{"compound": "CdGaPTe", "space_group": "R3m, #160", "method": "r²SCAN", "average volume per atom [Å^3/atom]": 27}
{"compound": "SrAuAs", "space_group": "P-6m2", "method": "vdW-DF", "average volume per atom [Å^3/atom]": 27}
{"compound": "Y3Ru2In", "space_group": "P4/mmm, #123", "method": "PET-MAD-S 1.6 (machine-learned potential)", "average volume per atom [Å^3/atom]": 22}
{"compound": "Ba3ZrTi2O9", "space_group": "Pmm2, #25", "system": "at 3 GPa", "method": "PET-OMat-S+D3(BJ) (machine-learned potential)", "average volume per atom [Å^3/atom]": 13}
{"compound": "CsScTe2", "space_group": "Ama2, #40", "method": "r²SCAN", "average volume per atom [Å^3/atom]": 50}
{"compound": "Pb2BeSTe2", "space_group": "I4/mmm, #139", "method": "SevenNet-0 (machine-learned potential)", "average volume per atom [Å^3/atom]": 31}
{"compound": "K2InBiI6", "space_group": "R3, #146", "method": "GGA-PBEsol", "average volume per atom [Å^3/atom]": 45}
{"compound": "Mg6Pd8SbAs", "space_group": "P2/m, #10", "system": "+1% biaxial strain in the (001) plane", "method": "GGA-PBEsol", "average volume per atom [Å^3/atom]": 16}
{"compound": "Cs2Cu2HfSe4", "space_group": "C2, #5", "method": "MACE-MPA-0+D3(BJ) (machine-learned potential)", "average volume per atom [Å^3/atom]": 28}
{"compound": "Ta2Ni2Al", "space_group": "P4/mbm, #127", "method": "GGA-PBEsol", "average volume per atom [Å^3/atom]": 14}
{"compound": "NbW2MoS8", "space_group": "P3m1, #156", "system": "-1.2% uniaxial strain along [1-100]", "method": "GFN1-xTB (tight binding)", "remark": "doubtful: it relaxed to a cell whose proportions differ from the given one's by over 8%", "average volume per atom [Å^3/atom]": 17}
{"compound": "PbHg4S3Se2", "space_group": "Imm2, #44", "method": "GGA-PBEsol", "average volume per atom [Å^3/atom]": 28}
{"compound": "Rh8Ge", "space_group": "I4/mmm, #139", "system": "-1.5% biaxial strain in the (110) plane", "method": "r²SCAN", "average volume per atom [Å^3/atom]": 14}
{"compound": "ScNi4Li", "space_group": "F-43m", "method": "OFR2", "average volume per atom [Å^3/atom]": 12}
{"compound": "Cd4SnSiO8", "space_group": "P2/m", "method": "HSE", "average volume per atom [Å^3/atom]": 12}
{"compound": "HfZrV2N4", "space_group": "P3m1", "method": "rev-vdW-DF2", "average volume per atom [Å^3/atom]": 13}
{"compound": "Hf2TaCo9", "space_group": "R-3m, #166", "system": "+0.75% biaxial strain in the (0001) plane", "method": "PET-OMAD-S (machine-learned potential)", "average volume per atom [Å^3/atom]": 12}
{"compound": "NaSn2As2", "space_group": "R-3m", "system": "-0.75% uniaxial strain along [1-100]", "method": "GGA-PBEsol", "average volume per atom [Å^3/atom]": 25, "expt.": "unstrained NaSn2As2 (R-3m): volume = 25.55 Å³/atom (diffraction)"}
{"compound": "Cs2PtC6N6", "space_group": "P-31m, #162", "method": "r²SCAN", "average volume per atom [Å^3/atom]": 26}
{"compound": "NiSc2S4", "space_group": "Fd-3m, #227", "method": "GGA-PBEsol", "remark": "not the ground state", "average volume per atom [Å^3/atom]": 19}
{"compound": "GaAl4PAs4", "space_group": "R3m, #160", "method": "PET-OMAD-S (machine-learned potential)", "average volume per atom [Å^3/atom]": 22}
{"compound": "Mg2CdH6", "space_group": "Fm-3m, #225", "method": "LDA", "average volume per atom [Å^3/atom]": 9}
{"compound": "Pd5Ag2Cu2Sn3", "space_group": "Imm2, #44", "system": "-1.2% uniaxial strain along [001]", "method": "GGA-PBEsol", "average volume per atom [Å^3/atom]": 16}
{"compound": "Pb3ZrTi2O9", "space_group": "Pm, #6", "system": "+0.8% uniaxial strain along [001]", "method": "PET-MAD-S 1.6 (machine-learned potential)", "average volume per atom [Å^3/atom]": 14}